Simulation summary

crystal; symmetry; case; method; remark; result; experiment
ZrTe; P4/nmm; -; DFT-r2SCAN; -; cell volume per atom 26 Å^3/atom; ZrTe (P-6m2): volume 23.68 Å³/atom (diffraction)
trigonal Al2BAs3; P3m1; -; PET-OMAD-S (machine-learned potential); -; cell volume per atom 20 Å^3/atom; -
tetragonal BiSbNb2O8; I-4; -; DFT-PBEsol; doubtful: the cell and its end members may not have kept one structure; ΔE_mix vs. I41/a BiNbO4 and I41/a SbNbO4 2.190 meV/atom; -
trigonal MgAu2AgAl2; P-3m1; -; DFT-r2SCAN; -; formation energy -0.4 eV/atom; -
tetragonal Cs2GaF5; P4/mmm; -; DFT-r2SCAN; without LO-TO splitting; ω_max(Γ) 508 1/cm; -
cubic TaAgCu4; F-43m; -; r2SCAN-L; -; formation energy 0.1 eV/atom; -
Li2Zn2AsP; Cm; +2.4% uniaxial strain along [100]; DFT-PBEsol; -; computed minimum direct band gap 0.982 eV; -
SrMgSSe; R3m; -; DFT-PBEsol; without LO-TO splitting; ω_max(Γ) 265 1/cm; -